First-principles data

HSE06 hybrid DFT predicts that ordered Li3Sb0.5As0.5 (P-6m2) has a theoretical band gap of 0.9 eV.
HSE06 hybrid DFT gives Be2PI (Pmmn) a theoretical band gap of 1.6 eV.
r2SCAN meta-GGA predicts that CsSr2ReO6 (P4/n) has a formation energy of -2.5 eV/atom.
r2SCAN meta-GGA gives In3Pd2Y8La4 (I4/mmm) a total magnetic moment per atom of 0.0 μB/atom.
r2SCAN meta-GGA predicts that Pb3InZr5 (P6_3/mcm) has a mean atomic volume of 23 Å³/atom.
Measurements on SrHfO3 (perovskite) find a density of 7.74 g/cm³ (from unit-cell volume). DFT (PBE) gives SrHfO3 (R-3c) a theoretical density of 7.45 g/cm^3, an energy above the convex hull of competing phases of 5 meV/atom and an E_coh of 6.80 eV/atom.
As measured, Cu3Mo2O10H2 (P-1) has a volume of 12.19 Å³/atom (296 K, diffraction). r2SCAN meta-GGA gives Cu3Mo2O10H2 (P-1) a mean atomic volume of 12 Å³/atom.
r2SCAN meta-GGA gives Al3Hf2Ge3 (P-4m2) a total magnetic moment per atom of 0.0 μB/atom.
HSE06 hybrid DFT gives PtK2I4 (P4/mmm) a theoretical direct band gap of 2.31 eV.
r2SCAN+rVV10 gives SbAsSe3 (R3m) a mean atomic volume of 25 Å³/atom.
HSE06 hybrid DFT predicts that TiPb3O6 (R3) has a theoretical band gap of 2.9 eV.
As measured, As2Se3 (P21/c) has a density of 4.85 g/cm³ (monoclinic, single crystal, 293 K). As measured, As2Se3 (phase not stated) has a cohesive energy of 2.93 eV per atom (heats of formation). r2SCAN+rVV10 gives monoclinic arsenic(III) selenide a theoretical density of 4.91 g/cm^3, an energy above the convex hull of competing phases of -37 meV/atom and an E_coh of 2.98 eV/atom.
r2SCAN meta-GGA gives CoLuC2 (Amm2) a mean atomic volume of 11 Å³/atom.
r2SCAN, from the elastic constants predicts that kesterite CZSiS (I-4) has a compressional wave speed in the polycrystal of 5.86 km/s, a vt (polycrystal) of 3.10 km/s and a ΘD (elastic) of 390 K.
HSEsol predicts that ZnCuNaS2 (P2_1/m) has a total magnetic moment per atom of 0.0 μB/atom.
HSEsol gives Tl2TeI2Br4 (I4/m) a total magnetic moment per atom of 0.0 μB/atom.
r2SCAN+D4 gives P2NBrCl6 (C2/c) a mean atomic volume of 28 Å³/atom.
r2SCAN+U predicts that trirutile iron(III) tellurate has a formation energy of -1.5 eV/atom.
r2SCAN meta-GGA gives ordered InSb0.2As0.8 (Imm2) a formation energy of -0.3 eV/atom.
r2SCAN meta-GGA gives Rh3Mn2Sb (P-3m1) a mean atomic volume of 15 Å³/atom.
r2SCAN+D4 predicts that P5Br3O9 (R3m) has a theoretical density of 2.54 g/cm^3 and an energy above the convex hull of competing phases of 67 meV/atom.
the learned potential PET-OMATPES, at its own relaxed structure and not DFT's predicts that Os2FeCsO8 (P-3m1) has a MLIP-relaxed volume of 19.22 Å³/atom, an E_f (MLIP energies, MLIP-relaxed geometries) of -1.160 eV/atom and an energy relative to competing phases from a machine-learning potential at its own optimized geometries of 138 meV/atom.
r2SCANh predicts that CaNaP (P-62m) has a theoretical band gap of 2.2 eV.
DFT (PBE) gives dolomite-type BaSnB2O6 a formation energy of -2.4 eV/atom.